When La4Ni2O9 in P2/c is calculated with r2SCAN+U, the calculated minimum direct band gap is 0.27 eV. When triclinic Mo2W3Te6S4 in P1, triclinic is calculated with hybrid DFT (HSE06), the calculated minimum direct band gap is 1.57 eV. We ran hybrid DFT (HSE06) on chalcopyrite MgGeSb2 and found that its calculated minimum direct band gap is 0.99 eV. We ran hybrid DFT (HSE06) on rhombohedral FeLiK3H6 in R-3c, rhombohedral and found that its calculated minimum direct band gap is 3.58 eV. When tetragonal Sn2TiAl2Ca3O12 in I41/acd, tetragonal is calculated with hybrid DFT (HSE06), the calculated minimum direct band gap is 5.50 eV. Measurements on FeBiO3 (R3c) find a density of 8.37 g/cm³. When orthorhombic FeBiO3 in Pna21, orthorhombic is calculated with hybrid DFT (HSE06), the calculated minimum direct band gap is 3.61 eV, the density is 7.60 g cm⁻³ and the energy above the convex hull of competing phases is 13 meV/atom. When monoclinic Cd2Si3Se7S in Cm, monoclinic is calculated with hybrid DFT (HSE06), the calculated minimum direct band gap is 3.28 eV. When SrN6 (Fddd) is measured, the density is 2.73 g/cm³. When orthorhombic SrN6 in Fddd, orthorhombic is calculated with PBE0, the calculated minimum direct band gap is 5.75 eV and the density is 2.68 g cm⁻³. We ran r2SCAN0 on rhombohedral AlLaF6 in R-3m, rhombohedral and found that its calculated minimum direct band gap is 10.32 eV, its density is 5.12 g cm⁻³ and its energy above the convex hull of competing phases is 39 meV/atom. When monoclinic BNH in Cm, monoclinic is calculated with r2SCAN+rVV10, the calculated minimum direct band gap is 4.50 eV. In the lab, SiO2 (P42/mnm) shows an optical gap of 8.75 eV (single crystal, 290 K, optical absorption threshold). We ran hybrid DFT (HSE06) on keatite (SiO2) in P43212 and found that its calculated minimum direct band gap is 7.61 eV. When orthorhombic B2Te2O9 in Pnnn, orthorhombic is calculated with hybrid DFT (HSE06), the calculated minimum direct band gap is 3.80 eV, the density is 3.77 g cm⁻³ and the energy above the convex hull of competing phases is 20 meV/atom. When cubic CuCsTeS3 in P213, cubic is calculated with r2SCAN+rVV10, the calculated minimum direct band gap is 2.12 eV. When tetragonal Be6SiO8 in P-42m, tetragonal is calculated with hybrid DFT (HSE06), the calculated minimum direct band gap is 8.56 eV. When monoclinic IrRhSe3 in P21/c, monoclinic is calculated with hybrid DFT (HSE06), the calculated minimum direct band gap is 0.72 eV. When Mo2SiSe2S4 in P21/c is calculated with hybrid DFT (HSE06), the calculated minimum direct band gap is 2.00 eV.